Simulation summary

Task: estimate the DFT (PBEsol) result for La3AuZn2 [P4/mmm].
Answer: bulk modulus B_0 59 GPa

Q: What does DFT (PBEsol) give for Ga₂BiSbO₈ [Immm, #71]?
A: The bulk modulus B_0 is 180 GPa.

Q: What does DFT (PBEsol) give for ordered Ta₅Mo₀.₅W₀.₅ [C2/m, #12]?
A: The bulk modulus B_0 is 220 GPa.

Task: estimate the PET-OMat-S (machine-learned potential) result for In₂PdNi [P4/mmm, #123].
Answer: bulk modulus B_0 110 GPa

Task: estimate the PET-OMAD-S+D3(BJ) (machine-learned potential) result for MgHg2Zn3Te6 [P3m1].
Answer: bulk modulus B_0 47 GPa

Q: What does DFT (PBEsol) give for Sr₄PbS₅ [I4/mmm, #139]?
A: The bulk modulus B_0 is 55 GPa.

Q: What does DFT (PBEsol) give for FrPbF₃ [R3c, #161]?
A: The bulk modulus B_0 is 38 GPa.

Task: estimate the PET-OMAD-S (machine-learned potential) result for CsNaTe [P6̄m2, #187].
Answer: bulk modulus B_0 14 GPa

Q: What does DFT (PBEsol) give for CaZnAl [F4̄3m, #216]?
A: The bulk modulus B_0 is 46 GPa.

Task: estimate the PET-OMat-S (machine-learned potential) result for WCo₃Al₂ [P4/mmm, #123].
Answer: bulk modulus B_0 203 GPa

Task: estimate the DFT (PBEsol) result for Rb₂InLuS₄ [P2/m, #10].
Answer: bulk modulus B_0 48 GPa

Q: What does PET-OMAD-S (machine-learned potential) give for TiMo₂ [Fmmm, #69]?
A: The bulk modulus B_0 is 195 GPa.

Q: What does PET-OMAD-S (machine-learned potential) give for Mo₂SnC [P6̄m2, #187]?
A: The bulk modulus B_0 is 197 GPa.

Q: What does DFT (PBEsol) give for B3N2P [C222]?
A: The bulk modulus B_0 is 268 GPa.

Task: estimate the DFT (PBEsol) result for K₄ZnBiSb [R3m, #160].
Answer: bulk modulus B_0 13 GPa

When MgTiO3 (R-3) is measured, the bulk modulus is 161 GPa (single crystal, high-pressure single-crystal X-ray diffraction).
Q: What does rigid-ion Morse (force field) give for LiNbO3-type MgTiO₃ [R3c, #161]?
A: The bulk modulus B_0 is 195 GPa.